Simulation summary

We ran r2SCAN on a 2D sheet of MnP2SnSe5S and found that its magnetization M is 0.50 μ_B/atom.
We ran PBE on TiVO4 (I-4m2) and found that its magnetization M is 0.17 μ_B/atom.
We ran PBE on the (111) surface of bcc Fe (Im-3m) (7.2 Å film) and found that its magnetization M is 2.53 μ_B/atom.
When MoMn (Cmmm, no. 65) is calculated with PBEsol, the magnetization M is 0.65 μ_B/atom.
We ran rSCAN on CoNi4Cu (Cm) and found that its magnetization M is 0.75 μ_B/atom.
We ran PBE on L12 Pd3Fe and found that its magnetization M is 1.08 μ_B/atom. When it is measured, the saturation moment per atom is 1 μB (Cu3Au type, approximate value).
We ran PBE on PbCaRu2O6 (I-42m, no. 121) and found that its magnetization M is 0.34 μ_B/atom.
We ran PBE on La4MnFe3Si4 (I-42m, no. 121) and found that its magnetization M is 0.20 μ_B/atom.
When Fe2MoNi2 (C2/m, no. 12) is calculated with PBE, the magnetization M is 1.04 μ_B/atom.
When a thin (110)-oriented layer of FeRh (thickness of about 10 Å, with substitution of the outermost Fe by Zr) is calculated with PBEsol, the magnetization M is 1.15 μ_B/atom.
We ran HSE06 on Nb2WVO8 (Cmm2, no. 35) (remark: not the ground state) and found that its magnetization M is 0.24 μ_B/atom.
We ran LDA on the MnMoO4 (001) surface (P2/c, no. 13) (7.1 Å thick film) (remark: not the ground state) and found that its magnetization M is 0.54 μ_B/atom.
We ran optB88-vdW on LiNbO3-type NiTiO3 (remark: not the ground state) and found that its magnetization M is 0.40 μ_B/atom. Experiment gives NiTiO3 (R-3) a saturation moment per atom of 0.446 μB (in a saturating field, 1.5 K, pulsed-field magnetisation).
When MgMn6Sn6 (P6/mmm) is calculated with r2SCAN, the magnetization M is 1.57 μ_B/atom.
We ran LDA (VWN) on Co3Fe (Pm-3m, no. 221) and found that its magnetization M is 1.73 μ_B/atom.
When a thin (110)-oriented layer of CoSi2 (thickness of about 8 Å, with substitution of the outermost Si by W) is calculated with LDA, the magnetization M is 0.00 μ_B/atom.
We ran PBEsol on VNbO4 (I-4m2, no. 119) and found that its magnetization M is 0.30 μ_B/atom.
We ran PBEsol on Co5Pt (P2/m, no. 10) and found that its magnetization M is 1.46 μ_B/atom.
We ran PBEsol on the α′-CoFe (110) surface (15.8 Å thick film) and found that its magnetization M is 2.23 μ_B/atom.
When a (11-20) film of MnSb (about 8 Å thick) is calculated with PBE, the magnetization M is 1.59 μ_B/atom.
We ran PBEsol on CaMnZn2 (P4/nmm, no. 129) and found that its magnetization M is 0.74 μ_B/atom.
When the (110) surface of GdN (Fm-3m) (8.7 Å film) is calculated with PBEsol, the magnetization M is 3.50 μ_B/atom.
We ran r2SCAN on Ag2Cr3Se6Te (P-62m, no. 189) and found that its magnetization M is 0.60 μ_B/atom.
We ran LDA on the NiPt (11-20) surface (R-3m, no. 166) (8.0 Å thick film) and found that its magnetization M is 0.55 μ_B/atom.